NbZrCN (P3m1)
functional: DFT-PBEsol
direction-averaged ρλ: 21.37 10⁻¹⁶ Ω m²
product of resistivity and electron mean free path in the ab plane: 29.03 10⁻¹⁶ Ω m²
ρ0λ along c: 13.98 10⁻¹⁶ Ω m²
Hill-averaged Poisson ratio: 0.261
longitudinal wave velocity of the polycrystalline aggregate: 8.068 km s⁻¹
vt (polycrystal): 4.587 km s⁻¹

zeta′-SnAu5, +0.8% [0001] uniaxial strain
functional: PW91
N(E) within ~0.2 eV of EF: 0.241 states/eV per atom

CsCl-type AgMg, biaxially strained by +4.5% in the (001) plane
functional: EAM (force field)
wavenumber of the lowest-lying optical phonon at the Brillouin zone centre (negative if imaginary): 201.5 cm⁻¹

HfTiNbN3 (I4mm)
functional: DFT (r2SCAN)
atomic volume: 10.8 Å3/atom

AlP (I-4m2)
functional: PET-OMAD-S (machine-learned potential)
modulus of rigidity (Hill average): 42.94 GPa
VRH Young's modulus: 109.9 GPa
highest zone-center phonon frequency of the computed cell: 432.2 cm⁻¹
Hill-averaged Poisson ratio: 0.279
longitudinal wave velocity of the polycrystalline aggregate: 7.721 km s⁻¹
vt (polycrystal): 4.274 km s⁻¹

fluorite-type LuH2 (Fm-3m), biaxially strained by +2.25% in the (001) plane, cell otherwise fixed
functional: vdW-DF-cx
N(E) within ~0.2 eV of EF: 0.198 states/eV per atom
average vF: 7.111 10⁵ m/s
E_strain: 7.003 meV atom⁻¹
average in-plane stress (tensile positive): 4.601 GPa

Ca2AsCl (R-3m)
functional: WC
average electron effective mass: 0.44 mₑ

cubic BiK3 (Fm-3m)
functional: HSE06@PBE
calculated band gap Eg: 0.73 eV

GaBPSb (P3m1), biaxially strained by +3% in the (0001) plane
functional: DFT-PBEsol
Debye temperature (elastic): 427.0 K

Nb2CuRu (P4/mmm)
functional: MACE-MPA-0 (machine-learned potential)
modulus of rigidity (Hill average): 48.98 GPa
VRH Young's modulus: 132.2 GPa
elastic constant C11: 223.8 GPa
elastic constant C12: 115.0 GPa
elastic constant C13: 119.0 GPa
elastic constant C33: 174.9 GPa

alpha-Ti (P63/mmc), -2.4% biaxial strain in the (0001) plane
functional: DFT (r2SCAN)
wavenumber of the lowest-lying optical phonon at the Brillouin zone centre (negative if imaginary): 138.9 cm⁻¹
ρab (phonon-limited, 300 K): 44.34 μΩ cm
phonon-limited electrical resistivity ρc at 300 K: 40.40 μΩ cm
electron-phonon coupling constant λ: 0.486
electron mean free path (EMFP) at 300 K: 3.233 nm
measured: unstrained Ti (P63/mmc): electron–phonon coupling constant 0.38 (by McMillan's formula, from Tc and Debye temperature, mu* = 0.13); unstrained Ti (hexagonal, P63/mmc): resistivity 45.4 μΩ cm (single crystal, in the basal plane, 298 K), resistivity 48 μΩ cm (single crystal, along c, 298 K)

wurtzite ZnS, biaxially strained by -2% in the (0001) plane
functional: DFT (r2SCAN)
atomic volume: 19.0 Å3/atom
measured: unstrained ZnS (P63mc): volume 19.81 Å³/atom (diffraction)

Rh, under 15 GPa
functional: DFT-PBEsol
a-axis length: 3.727 angstrom
calculated density: 13.21 g/cm3
average nearest-neighbour interatomic distance: 2.635 angstrom
smallest first-neighbour distance of rhodium: 2.635 angstrom
longest Rh–neighbour distance in the first coordination sphere: 2.635 angstrom
volume change: -4.401 %
measured: Rh (Fm-3m) at ambient pressure: density 12.44 g/cm³ (298 K); Rh (fcc, Fm-3m) at ambient pressure: a = 3.803 Å

InBN2 (P-4m2), biaxially strained by +0.5% in the (001) plane
functional: B3LYP
calculated band gap Eg: 2.48 eV

wurtzite ZnO (P63mc), -1.5% biaxial strain in the (0001) plane
functional: RPBE
atomic volume: 12.5 Å3/atom
measured: unstrained ZnO (P63mc): volume 11.90 Å³/atom (298 K, diffraction)

spinel Al2CdO4 (Fd-3m)
functional: PET-OMat-S (machine-learned potential)
longitudinal wave velocity of the polycrystalline aggregate: 7.410 km s⁻¹
vt (polycrystal): 3.796 km s⁻¹
Debye temperature (elastic): 571.3 K

famatinite (Cu3SbS4), under 4 GPa
functional: DFT-PBEsol
calculated band gap Eg: 0.00 eV
measured: Cu3SbS4 (famatinite, I-42m) at ambient pressure: band gap 0.74 eV (298 K)

CrB-type NbB (Cmcm)
functional: DFT-PBEsol
room-temperature resistivity: 9.0 μΩ cm
measured: resistivity 64.5 μΩ cm (CrB type, 298 K)

AgIr (P-6m2)
functional: DFT (r2SCAN)
N(E) within ~0.2 eV of EF: 1.047 states/eV per atom
average vF: 3.467 10⁵ m/s
directionally averaged bare plasma frequency: 6.168 eV
in-plane Drude plasma frequency: 7.394 eV
intraband plasma energy for polarisation parallel to the c axis: 2.182 eV
direction-averaged ρλ: 8.732 10⁻¹⁶ Ω m²

TiWC2 (P-4m2), in the WSiC2 lattice
functional: SCAN
N(E) within ~0.2 eV of EF: 0.366 states/eV per atom
average vF: 5.701 10⁵ m/s

Al3Ir (P63/mmc), biaxially strained by -4.5% in the (0001) plane
functional: r²SCAN+SOC
atomic volume: 14.1 Å3/atom

NiSi2 (Fm-3m)
functional: DFT (LDA)
remark: without LO-TO splitting
highest Γ-point phonon frequency: 334 cm⁻¹

rock-salt BaSe (Fm-3m), -1% uniaxial strain along [110]
functional: HSE06@PBE
calculated band gap Eg: 2.68 eV
measured: unstrained BaSe (Fm-3m): band gap 3.58 eV

A15 SnNb3, biaxially strained by +1% in the (001) plane
functional: DFT-PBEsol
N(E) within ~0.2 eV of EF: 1.315 states/eV per atom
average in-plane stress (tensile positive): 1.956 GPa

GeC7 (P-43m)
functional: DFT (r2SCAN)
atomic volume: 7.2 Å3/atom

TlCl (Fm-3m), in the CsCl lattice
functional: GW (G0W0 from PBE)
calculated smallest valence-to-conduction band gap at the same k-point: 4.894 eV
measured: unstrained TlCl (CsCl structure, Pm-3m): smallest direct gap 3.41 eV (4.2 K, X6+ to X6-)

TiHf2N3 (P-3m1)
functional: DFT-PBEsol
ΔHf: -1.95 eV atom⁻¹

NbVCN (P3m1)
functional: DFT (r2SCAN)
ΔHf: -0.85 eV atom⁻¹

GaIn2As2Sb (I-4m2)
functional: DFT-PBEsol
atomic volume: 28.3 Å3/atom

Ga2NP (P3m1), in the Al2NP lattice
functional: DFT-PBEsol
average nearest-neighbour interatomic distance: 2.042 angstrom
mean distance between the Ga site and its first-shell neighbors: 2.032 angstrom

Hf2YB6 (R-3m)
functional: DFT-PBEsol
bulk modulus B: 232 GPa

AlB2N3 (I-4m2), biaxially strained by -0.8% in the (001) plane
functional: DFT-PBEsol
bulk modulus B: 315 GPa